Calculated properties

Formula	Symmetry	Case	Method	Calculated smallest direct gap [eV]	experiment
PtP2SnSe6	C2	2D form, layer count 2	HSE06@PBE	1.393	-
CdZnS2	R3m	-	PBEsol	1.155	-
Mo3WS4Se4	R3m	2D form, number of layers: 1	vdW-DF	1.612	-
GaSb-I	-	(110) facet, 8.6-Å-thick slab	LAK	1.348	bulk GaSb (zinc-blende, F-43m): band gap 0.68 eV (direct)
HfSeS	Cm	-	r2SCAN+D3(BJ)	1.720	-
CsKSnCl6	F-43m	(110) facet, 14.9-Å-thick slab	PBE0@PBE	4.757	-
brucite MgH2O2	P-3m1	2D form, layer count 2	r2SCAN+D4	4.134	-
BeCdSn2P4	I-4	(100) facet, 11.3-Å-thick slab	HSE06@PBE	1.494	-
LiBeAs	P4/nmm	(100) facet, 7.5-Å-thick slab	r2SCAN+D3(BJ)	1.967	-
YAgTe2	P-42_1m	(100) facet, 6.9-Å-thick slab	PBEsol	1.328	-
α-GeSe	-	2D form, layer count 3	PBE0@PBE	2.054	GeSe (Pnma): smallest direct gap 1.52 eV (nanostructure, 4 layers, diffuse reflectance)
cubic Ag2O	Pn-3m	(111) surface, 11.1 Å film	HSE06	1.445	Ag2O (Pn-3m): band gap 1.46 eV (p-type)
Li2TaNbO6	Amm2	(010) surface, 13.3 Å film	PBE	3.339	-
wurtzite InN	P63mc	(10-10) surface, 9.3 Å film	rev-vdW-DF2	0.309	bulk InN (P63mc): band gap 0.7 eV (300 K, direct)
thortveitite-type In2Si2O7	-	(110) facet, 10.5-Å-thick slab	PBE	2.328	-
orthorhombic LiMgN	-	(001) facet, 12.5-Å-thick slab	PBE	0.614	bulk LiMgN (alloy, Fm-3m): band gap 3.2 eV (photoacoustic spectroscopy)
alpha-PbO2-type SnO2	Pbcn	(001) surface, 5.3 Å film	PBEsol	0.961	SnO2 (Pbcn): band gap 3.74 eV (film, optical transmission)
B2Te5	I4/m	(100) facet, 16.0-Å-thick slab	HSE06	1.301	-
CuPt-ordered InGaAs2	-	(11-20) facet, 4.2-Å-thick slab	PBEsol	1.685	bulk Ga0.5In0.5As (alloy, F-43m): band gap 0.81 eV
MgZn3O4	Amm2	-	PBE+D3(BJ)	1.518	Mg0.25Zn0.75O (alloy, wurtzite, P63mc): band gap 3.8 eV (film, 300 K, optical absorption)
CsCd4P3	R-3m	-	HSE06	0.640	-
ZrO2	P4_2/nmc	(100) facet, 9.0-Å-thick slab	PBE	3.044	ZrO2 (tetragonal, P42/nmc): smallest direct gap 5.87 eV (film, nanostructure, 5 nm layers in Al2O3 nanolaminate, Al2O3 absorption subtracted, optical transmission and reflection)
WMoTe4	Cm	-	GLLB-SC	1.333	-
WMoS2Se2	Pm	2D form, layer count 2	HSE06@PBE	1.915	WMoS2Se2 (alloy, P63/mmc): optical gap 1.74 eV (nanostructure, UV-Vis absorbance)
SiGe	I-4m2	(100) surface, 5.9 Å film, hydrogen-capped	PBE0@PBE	2.780	-
In4Se3S	C2/m	sheet, 2 layers	r2SCAN+D3(BJ)	1.632	-
α-SnSe	-	2D form, layer count 4	LDA	0.869	bulk SnSe (orthorhombic layered, Pnma): smallest direct gap 1.06 eV (single crystal, 300 K, spectroscopic ellipsometry)
θ-Al2O3	C2/m	(001) surface, 16.3 Å film	PBEsol	2.968	bulk Al2O3 (α (sapphire), R-3c): band gap 8.8 eV
Sn2SiGe3	P3m1	(11-20) surface, 8.4 Å film, hydrogen-capped	rev-vdW-DF2	1.243	-
HfSiO4	F-43m	(110) facet, 11.7-Å-thick slab	r²SCAN	1.131	-
chalcopyrite AgGaSe2	-	(110) facet, 4.3-Å-thick slab	HSE06@PBE	3.308	bulk AgGaSe2 (I-42d): band gap 1.8 eV (powder, optical band gap)
CdSiBi2	I-42d	(110) facet, 11.5-Å-thick slab	HSEsol	0.655	-